Simulation summary

cadmium telluride, uniaxially strained by +1.2% along [001]
functional: PBE+D3(BJ)
remark: without LO-TO splitting
highest phonon wavenumber at q = 0 (without LO–TO splitting): 143 1/cm
experimental value: unstrained CdTe (F-43m): highest zone-centre phonon 141 cm⁻¹ (Raman scattering)

Ir2MgO4 [Fd-3m], +1% (001) biaxial strain
functional: PET-OMAD-S (machine-learned potential)
remark: without LO-TO splitting
highest phonon wavenumber at q = 0 (without LO–TO splitting): 598 1/cm

SnNi [Pnma], uniaxially strained by -2.25% along [001]
functional: LDA
remark: without LO-TO splitting
highest phonon wavenumber at q = 0 (without LO–TO splitting): 225 1/cm

Al2CuCo [P4/mmm]
functional: GGA-PBEsol
remark: without LO-TO splitting
highest phonon wavenumber at q = 0 (without LO–TO splitting): 363 1/cm